Computed values

1. demicheleite-(Br) (BiSBr), geometry: r2SCAN-rVV10: G0W0@HSE06 calculated band-gap energy 3.02 eV [measured: optical gap 1.96 eV (optical absorption)]
2. monoclinic MoO2 (P21/c): r2SCAN0 calculated band-gap energy 1.50 eV
3. tetragonal BaMoO4, geometry optimized with r2SCAN: r2SCAN0 calculated band-gap energy 6.65 eV [measured: band gap 4.43 eV (Urbach fit of absorption edge)]
4. diamond-cubic Ge (Fd-3m, #227), geometry optimized with r2SCAN: QSGW with the vertex calculated band-gap energy 0.88 eV
5. NaCl-type BaSe, geometry: r2SCAN-rVV10: r2SCANh calculated band-gap energy 2.89 eV [measured: band gap 3.7 eV]
6. Tl2Te3 (Cc, #9): DFT-LDA calculated band-gap energy 0.00 eV [measured: Tl2Te3 (C2/c): band gap 0.68 eV]
7. zinc-blende BeS (F-43m), on the r2SCAN structure: DD-r2SCANH calculated band-gap energy 4.78 eV [measured: band gap 5.5 eV]
8. Ta3N5 (Cmcm), on the r2SCAN structure: mTASK calculated band-gap energy 1.98 eV